{"formula": "TaCrW2C3", "sg": "R3m, no. 160", "case": "at 3 GPa", "xc": "GGA-PBEsol", "volume [Å3/atom]": 11}
{"formula": "ZrGeSi2O8", "sg": "Pm, no. 6", "xc": "MACE-MPA-0 (machine-learned potential)", "volume [Å3/atom]": 10}
{"formula": "CdHg3Te4", "sg": "Amm2, no. 38", "xc": "GGA-PBEsol", "volume [Å3/atom]": 34}
{"formula": "LaRu2GeSi", "sg": "I4mm, no. 107", "xc": "PET-MAD-S 1.6 (machine-learned potential)", "volume [Å3/atom]": 18}
{"formula": "Y5Ge3", "sg": "P6_3/mcm, no. 193", "case": "at 6 GPa", "xc": "GGA-PBEsol", "volume [Å3/atom]": 23}
{"formula": "NaLaSn2O6", "sg": "P4/mmm, no. 123", "xc": "GGA-PBEsol", "volume [Å3/atom]": 13}
{"formula": "Fe3Au8", "sg": "C2/m, no. 12", "case": "spins ferromagnetic", "xc": "r²SCAN+rVV10", "volume [Å3/atom]": 16}
{"formula": "La2Pd6In", "sg": "P-3m1", "xc": "HSE", "volume [Å3/atom]": 20}
{"formula": "PdPt3Se8", "sg": "R-3, no. 148", "case": "+0.8% biaxial strain in the (0001) plane", "xc": "r²SCAN", "volume [Å3/atom]": 20}
{"formula": "PbAg2SnS4", "sg": "I222, no. 23", "xc": "PET-OMAD-S (machine-learned potential)", "remark": "doubtful: it relaxed to a cell whose proportions differ from the given one's by over 8%", "volume [Å3/atom]": 23}
{"formula": "Ge10SiC", "sg": "Cm, no. 8", "case": "at 2 GPa", "xc": "GFN1-xTB (tight binding)", "volume [Å3/atom]": 22}
{"formula": "anti-rutile Ti2N", "xc": "GFN1-xTB (tight binding)", "volume [Å3/atom]": 12, "lab value": "volume = 12.37 Å³/atom (diffraction)"}
{"formula": "ilmenite CdSnO3", "case": "-1% uniaxial strain along [11-20]", "xc": "GGA-PBEsol", "volume [Å3/atom]": 13}
{"formula": "C12H7NO3", "sg": "P-1", "case": "at 2 GPa", "xc": "rVV10", "volume [Å3/atom]": 9, "lab value": "C12H7NO3 (P-1) at ambient pressure: volume = 10.20 Å³/atom (293 K, diffraction)"}
{"formula": "HfMnIr2Co2Al2", "sg": "P-4m2", "xc": "MACE-MPA-0 (machine-learned potential)", "volume [Å3/atom]": 14}
{"formula": "Ba3SiI2", "sg": "Immm, no. 71", "xc": "PET-MAD-S 1.6 (machine-learned potential)", "volume [Å3/atom]": 44, "lab value": "Ba3SiI2 (Fddd): volume = 43.50 Å³/atom (diffraction)"}